Computed values

Ru2IrNiAl4 in R-3m, neutral Al vacancy (14-fold site), 32-atom cell, from the pure elements
functional: PET-OMat-S (machine-learned potential)
formation energy: 3.6 eV

hexagonal Sc3RhAl3Si2 in #189, (10-10) slab, 11.4 Å thin film
functional: r²SCAN
density of states within about 0.2 eV of the Fermi energy: 0.399 states/eV per atom

VRuCoGa in P4mm, neutral V-on-Ru antisite, 32-atom cell
functional: r²SCAN
remark: doubtful
density of states within about 0.4 eV of the Fermi energy: 0.543 states/eV per atom
spin polarization around the Fermi energy: 57.78 %
net spin magnetisation per cell: 7.023 μ_B
largest single-site spin moment (m_max): 1.092 μ_B

face-centered cubic Zr, (110) slab, 7.9 Å thin film
functional: GGA-PBEsol
density of states within about 0.2 eV of the Fermi energy: 1.519 states/eV per atom

CdI2-type HfTe2, niobium substituting for hafnium, 1 out of 9
functional: r²SCAN+D3(BJ)
ΔE_sub: 1.8 eV

CdZn3O4 in P-43m, N substituting for O, 1 in 16
functional: r²SCAN
unit-cell parameter a: 4.693 Å
mean distance between the dopant and its 4 nearest neighbours: 2.030 Å
ΔV_atom/V_atom: 0.096 %

delta-Pd2Al3 in P-3m1
functional: GGA-PBEsol
calculated band gap: 0.0 eV

zincblende InAs in #216, niobium substituting for indium, 25% Nb-doped
functional: SOGGA11
net spin magnetisation per cell: 0.000 μ_B
largest single-site spin moment (m_max): 0.000 μ_B

tetragonal Sr2Ir2GaSi in #99, copper substituting for silicon, 1 out of 4
functional: r²SCAN
density of states within about 0.4 eV of the Fermi energy: 0.377 states/eV per atom

TiRhAs, (110) film, about 8 Å thick (on the ordered crystal's own axes), with P for the outermost As
functional: r²SCAN
ionization potential (IP): 4.0 eV

3C-SiC in #216, vanadium substituting for silicon, 3.7% V-doped
functional: LAK
calculated widest DOS gap near the Fermi level E_F: 1.530 eV
calculated ε(lowest unoccupied) − ε(highest occupied): 0.000 eV
expt.: undoped SiC (beta, F-43m): band gap = 2.4 eV

3R-InSe, platinum substituting for indium (site 2 of 2), 1 out of 14
functional: DSH
remark: doubtful
calculated widest DOS gap near the Fermi level E_F: 1.286 eV
calculated ε(lowest unoccupied) − ε(highest occupied): 1.286 eV
expt.: undoped InSe (layered bulk crystal, polytype not specified, R3m): band gap = 1.35 eV (optical transmission)